Simulation summary

* A15 IrNb$_{3}$: DFT (r2SCAN) ΔH$_{f}$ -0.49 eV per atom
* monazite lanthanum phosphate: PET-OMATPES (a learned potential that was trained on r2SCAN), at its own relaxed structure and not DFT's ΔH$_{f}$ -3.30 eV per atom [observed: formation enthalpy = -1994 kJ/mol, or -3.445 eV/atom (powder, 298 K, oxide melt solution calorimetry)]
* Fe$_{2}$BP$_{3}$O$_{12}$ (P6$_{3}$/m): optB88-vdW ΔH$_{f}$ -2.11 eV per atom
* 2H-tungsten diselenide: hybrid DFT (HSE06) ΔH$_{f}$ -0.63 eV per atom [observed: formation enthalpy = -185.3 kJ/mol (298 K)]
* SnSr$_{2}$Se$_{5}$ (P2$_{1}$2$_{1}$2): vdW-DF-cx ΔH$_{f}$ -1.23 eV per atom
* Magnéli phase V5O9 (P-1): LAK ΔH$_{f}$ -2.73 eV per atom [observed: formation enthalpy = -3380.4 kJ/mol, or -2.5025 eV/atom (298 K)]
* potassium tetracyanocadmate (K$_{2}$Cd(CN)$_{4}$) (Fd$\bar{3}$m): optB86b-vdW ΔH$_{f}$ -0.09 eV per atom
* B2 AgSc (Pm$\bar{3}$m): r2SCAN+D3 ΔH$_{f}$ -0.27 eV per atom [observed: formation enthalpy = -52.5 kJ/mol]
* nickel phosphorus trisulfide (NiPS$_{3}$) (C2/m): rev-vdW-DF2 ΔH$_{f}$ -0.28 eV per atom
* langbeinite-type thallium cadmium sulfate: HSE06+D3 (remark: D3 may have made this false) ΔH$_{f}$ -1.46 eV per atom
* antifluorite dipotassium oxide (Fm$\bar{3}$m): RPBE ΔH$_{f}$ -0.88 eV per atom [observed: formation enthalpy = -363 kJ/mol (cubic)]
* zircon-type YAsO4 (I41/amd): optB86b-vdW ΔH$_{f}$ -2.55 eV per atom
* FeB-type manganese monoboride: BEEF-vdW ΔH$_{f}$ -0.51 eV per atom [observed: formation enthalpy = -75.3 kJ/mol (orthorhombic, 298.15 K)]
* pyrochlore yttrium dititanate: DFT (PBEsol) ΔH$_{f}$ -3.43 eV per atom [observed: formation enthalpy = -3874 kJ/mol, or -3.65 eV/atom (298 K)]
* In$_{2}$Zn$_{2}$S$_{5}$ (R3m): rev-vdW-DF2 ΔH$_{f}$ -0.65 eV per atom
* skutterudite Ru$_{4}$CeP$_{12}$: r2SCAN0 ΔH$_{f}$ -0.92 eV per atom
* YCu2 (Imma): HSE06+D3 ΔH$_{f}$ -0.20 eV per atom
* rock-salt rubidium fluoride (Fm$\bar{3}$m): hybrid DFT (HSE06) ΔH$_{f}$ -2.73 eV per atom [observed: formation enthalpy = -557.7 kJ/mol (B1, 298.15 K)]
* Sn$_{2}$LiAs$_{2}$ (R$\bar{3}$m): DFT (LDA) ΔH$_{f}$ -0.26 eV per atom
* B11 AgTi (P4/nmm): PBE+D3 ΔH$_{f}$ -0.07 eV per atom [observed: formation enthalpy = -3.199 kJ/mol (powder, direct synthesis calorimetry)]
* GaTiCo$_{2}$ (Fm$\bar{3}$m): PBE+D3 ΔH$_{f}$ -0.57 eV per atom [observed: formation enthalpy = -217 kJ/mol, or -0.562 eV per atom (give or take 0.027, at 298 K, by direct synthesis calorimetry)]
* fluorite-type strontium chloride (Fm$\bar{3}$m): PBE+D3 ΔH$_{f}$ -2.68 eV per atom [observed: formation enthalpy = -828.4 kJ/mol (298 K)]
* 1T-zirconium disulfide: RPBE (remark: it relaxed far from the starting structure) ΔH$_{f}$ -1.53 eV per atom [observed: formation enthalpy = -135.3 kcal/mol (298 K)]
* beta-K2SO4-type barium orthosilicate: rVV10 ΔH$_{f}$ -3.17 eV per atom [observed: formation enthalpy = -2297 kJ/mol (298 K, calorimetry)]